Simulation summary

We ran MVS on PuRu$_2$Si$_2$ (space group Fmmm) ((001) biaxial strain, ε$_∥$ = +3.6%, ε$_⊥$ = 0) (remark: not the ground state) and found that its total magnetic moment per atom is 0.00 μB per atom.
When Cr$_3$Sn (space group Pm$\bar{3}$n) (lattice parameters set to Cr$_3$Al values) is calculated with AM05, the total magnetic moment per atom is 0.00 μB per atom.
When Fe$_3$PtPd$_2$Ni$_2$ (space group Amm2) is calculated with DFT (r2SCAN), the total magnetic moment per atom is 1.44 μB per atom.
When FeIr$_3$ (space group P6$_3$/mmc) (lattice parameters set to WIr$_3$ values) is calculated with DFT-LDA, the total magnetic moment per atom is 0.66 μB per atom.
When MnS$_2$ (space group P6$_3$mc) (parallel (FM) spin order) is calculated with r²SCAN+SOC, the total magnetic moment per atom is 1.00 μB per atom.
When ZrV4Se10 (space group P-3m1) is calculated with rVV10, the total magnetic moment per atom is 0.28 μB per atom.
When perovskite TlMnF$_3$ (uniaxial strain ∥ [001]: -2%) is calculated with mBJ, the total magnetic moment per atom is 0.00 μB per atom.
When Li$_5$RhO$_4$ (space group C2/m) is calculated with hybrid DFT (HSE06), the total magnetic moment per atom is 0.20 μB per atom.
When inverse Heusler Mn2CoGe (space group F-43m) (+3.6% uniaxial strain along [110]) is calculated with DFT-LDA, the total magnetic moment per atom is 0.75 μB per atom. Experimentally, unstrained Mn2CoGe (F-43m) has a saturation moment per atom of 0.7475 μB (polycrystal, 5 K, SQUID).
When Co$_5$Al$_4$ (space group I4/mmm) is calculated with rSCAN, the total magnetic moment per atom is 0.80 μB per atom.
When CoPd$_5$ (space group P$\bar{6}$m2) (+1.6% equibiaxial strain in (0001)) is calculated with vdW-DF, the total magnetic moment per atom is 0.53 μB per atom.
We ran DFT (PBEsol) on Co$_6$PtGe$_4$ (space group P3m1) and found that its total magnetic moment per atom is 0.32 μB per atom.
When Rh$_3$Co$_4$Ru (space group Cm) is calculated with hybrid DFT (HSE06), the total magnetic moment per atom is 1.56 μB per atom.
When Sc2HfTiRu2Co2 (space group P4mm) (+3.38% shear strain between [001] and [110]) is calculated with DFT (r2SCAN), the total magnetic moment per atom is 0.10 μB per atom.
When high-temperature tetragonal La$_2$NiO$_4$ is calculated with hybrid DFT (HSE06) (remark: not the ground state), the total magnetic moment per atom is 0.29 μB per atom.
When HfCrRuAl (space group F$\bar{4}$3m) is calculated with DFT (r2SCAN), the total magnetic moment per atom is 0.75 μB per atom.
When CuMoO4 (space group P4/nbm) is calculated with MS-PBEl, the total magnetic moment per atom is 0.17 μB per atom.
We ran DFT (r2SCAN) on CoAu$_3$ (space group I4/mmm) (remark: not the ground state) and found that its total magnetic moment per atom is 0.55 μB per atom.
When TaMn2S6 (space group C2/m) (spins ferromagnetic) is calculated with MS-PBEl, the total magnetic moment per atom is 0.58 μB per atom.
We ran rVV10 on C14H10Br4FeS9 (space group P-1) (at 4 GPa) and found that its total magnetic moment per atom is 0.13 μB per atom.
We ran DFT (r2SCAN) on Cs2Rh2NiS4 (space group Cmcm) and found that its total magnetic moment per atom is 0.22 μB per atom.
We ran DFT (PBEsol) on RuAg$_2$CuO$_4$ (space group P2/m) and found that its total magnetic moment per atom is 0.15 μB per atom.
We ran hybrid DFT (HSE06) on double perovskite Ba$_2$NiWO$_6$ and found that its total magnetic moment per atom is 0.20 μB per atom.
When MnPt$_6$In (space group P4/mmm) is calculated with r²SCAN+SOC, the total magnetic moment per atom is 0.56 μB per atom.
We ran BEEF-vdW on LiZrCoPb (space group P4$_2$22) and found that its total magnetic moment per atom is 0.15 μB per atom.
We ran WC on CuMnGaS$_3$ (space group P1) (parallel (FM) spin order) and found that its total magnetic moment per atom is 0.83 μB per atom.
We ran GAM on MgVH$_6$ (space group R$\bar{3}$m) and found that its total magnetic moment per atom is 0.18 μB per atom.
We ran r²SCAN+SOC on YCo$_2$Mg$_3$ (space group P6/mmm) and found that its total magnetic moment per atom is 0.52 μB per atom.
When HfMnAg (space group I4mm) is calculated with hybrid DFT (HSE06), the total magnetic moment per atom is 1.04 μB per atom.
When CdCoO2 (space group P4/mmm) is calculated with hybrid DFT (HSE06), the total magnetic moment per atom is 0.75 μB per atom.
When CeYAu$_4$In$_2$ (space group P4/mmm) is calculated with DFT (r2SCAN) (remark: doubtful), the total magnetic moment per atom is 0.12 μB per atom.
We ran DFT (r2SCAN) on Re2Co3Zn (space group P-3m1) and found that its total magnetic moment per atom is 1.00 μB per atom.